AlAsGa₃P₃ [Cm] / DFT (PBE) / shortest distance from Al to its first shell of neighbours 2.378 Å / longest distance from Al to its first shell of neighbours 2.460 Å
BrCuI₃Sc [Cm] / DFT-LDA / energy of formation -1.3 eV per atom
BrClHg₂P₂Zn₂ [P3m1] / PET-OMAD-S (machine-learned potential) / volume 24 Å³ per atom
ordered Sc₀.₅Ga₀.₅N [R3̄m], keeping the ScInN₂ lattice / PET-MAD-S 1.6+D3(BJ) (machine-learned potential) (remark: without LO-TO splitting) / top optical phonon 570 cm⁻¹
ordered AlTe₀.₅Se₀.₅ [P6₃mc] / rev-vdW-DF2 (remark: without LO-TO splitting) / top optical phonon 435 cm⁻¹
NbW2MoSe8 [P3m1] / r²SCAN+rVV10 / density of states within about 0.4 eV of the Fermi level 0.204 states/eV per atom
sodium ferrite (NaFeO₂) [C2/m], -1% [001] uniaxial strain / r2SCAN meta-GGA / volume 10 Å³ per atom [experiment: unstrained NaFeO2 (Pna21): volume = 13.60 Å³/atom (diffraction)]
HfMo₂ [Fd3̄m], -0.5% [110] uniaxial strain / DFT (PBEsol) / density of states within about 0.2 eV of the Fermi level 0.517 states/eV per atom / energy relative to the unstrained cell 0.313 meV/atom / uniaxial stress, positive in tension -1.036 GPa
MoS₄Zr [Cmmm] / PBEsol+SOC / computed band gap 0.0 eV
Al₃C₅Zr₃ [P6₃/mmc], -1.5% [11̄00] uniaxial strain, lateral dimensions fixed / PET-OMat-S (machine-learned potential) / energy relative to the unstrained cell 3.430 meV/atom / uniaxial stress, positive in tension -6.053 GPa
ordered Ge₀.₉Sn₀.₁ [Imm2] / GFN1-xTB (tight binding) / lowest optical phonon at the zone centre (negative if imaginary) 44.20 cm⁻¹
palladium silicide (Pd₂Si) [Fm3̄m] / PET-OMat-S (machine-learned potential) / longitudinal speed of sound in a polycrystal 4.887 km/s / transverse speed of sound in a polycrystal 2.026 km/s / elastic Debye temperature 272.9 K [experiment: Pd2Si (P-62m): Debye temperature = 337 K (calorimetric, low-temperature specific heat)]
CsCl-type titanium aluminide / r2SCAN meta-GGA / density 3.895 g/cm³ / mean distance to the nearest neighbour 2.747 Å / lattice constant a 3.172 Å / shortest distance from Al to another atom 2.747 Å [experiment: TiAl (P4/mmm): density = 3.9 g/cm³]
BaO₆SrZr₂ [P4/mmm], +1.5% [100] uniaxial strain / r2SCAN meta-GGA / computed smallest direct gap 4.028 eV
ordered GaP₀.₅As₀.₅ [R3m] / DFT (PBEsol) / energy of formation -0.4 eV per atom
niobium phosphide (NbP) [I4₁md] / DFT (PBEsol) (remark: doubtful: the k-mesh, or the interpolation on it, may be too coarse) / elastic Debye temperature 472.9 K
MnPb [P2₁3] / PET-OMat-S (machine-learned potential) / volume 21 Å³ per atom
ordered NiGe₀.₂₅Si₀.₇₅ [Pm] / DFT (PBEsol) / mean distance from the Ni site to its 10 nearest neighbours 2.486 Å
GeO₆Si₂ [C222] / optB88-vdW / mean electron mass 0.54 electron masses
titania (TiO₂) [P4₂/nmc], keeping the HfO₂ lattice / GLLB-SC / hole mass (harmonic mean over directions) 1.646 m_e [experiment: unstrained TiO2 (anatase, I41/amd): hole mass = 0.8 m_e (298 K)]
NbTe₄W [P6̄m2], ε_biax = +2% in the (0001) plane / rev-vdW-DF2 / density of states within about 0.2 eV of the Fermi level 0.544 states/eV per atom / energy relative to the unstrained cell 8.009 meV/atom / mean in-plane stress, positive in tension 2.579 GPa
O₆Si₂Sn [C222], -2.4% [010] uniaxial strain / rigid-ion Morse (force field) / energy relative to the unstrained cell 1.958 meV/atom / uniaxial stress, positive in tension -1.503 GPa
L10 RhTi, ε_biax = +3.6% in the (001) plane / rSCAN / density of states within about 0.2 eV of the Fermi level 1.253 states/eV per atom / mean Fermi velocity 3.645 10⁵ m/s
orthorhombic barium orthosilicate [Pnma], ε_biax = +1.5% in the (010) plane / DFT (PBEsol) / lattice constant a 7.569 Å / lattice constant b 5.690 Å / lattice constant c 10.35 Å / density 5.466 g/cm³ / mean distance to the nearest neighbour 1.935 Å / longest distance from Ba to its first shell of neighbours 2.896 Å [experiment: Ba2SiO4 (Pnma): a = 7.513, b = 5.772, c = 10.225 Å (diffraction, on the paper's own axes); unstrained Ba2SiO4 (Pnma): density = 5.4 g/cm³]
Si4C3Ge [Amm2], -2% uniaxial strain along [001] / r2SCAN meta-GGA / longest distance from Ge to its first shell of neighbours 2.212 Å / mean transverse strain 0.555 %
ordered MnHg₀.₅Cd₀.₅ [Fm3̄m], +2.4% [111] uniaxial strain, lateral dimensions fixed / DFT-LDA / density of states within about 0.2 eV of the Fermi level 0.558 states/eV per atom / mean Fermi velocity 4.572 10⁵ m/s / largest spin moment on one atom 4.147 μB
B₃Ga₄P₇ [Cm], +3% [001] uniaxial strain / HSE06@PBE / computed smallest direct gap 1.439 eV
GeO₈Zr₃ [I4/mmm] / r2SCAN meta-GGA / energy of formation -3.0 eV per atom
HgIn [R-3m] / r2SCAN meta-GGA (remark: doubtful: the k-mesh, or the interpolation on it, may be too coarse) / volume 26 Å³ per atom [experiment: volume = 24.12 Å³/atom (diffraction)]
SSe₃TiW [P3m1], ε_biax = -1.5% in the (0001) plane / DFT (PBEsol) / density of states within about 0.2 eV of the Fermi level 0.250 states/eV per atom
AlGa₂In₃Sb₆ [C222] / r2SCAN meta-GGA / volume 32 Å³ per atom
CuO₆Pb₂W [I4/m], +2% [001] uniaxial strain / DFT (PBEsol) / density of states within about 0.2 eV of the Fermi level 0.127 states/eV per atom / spin polarisation near the Fermi level 45.62 % / largest spin moment on one atom 0.448 μB / energy relative to the unstrained cell 1.306 meV/atom / uniaxial stress, positive in tension 1.770 GPa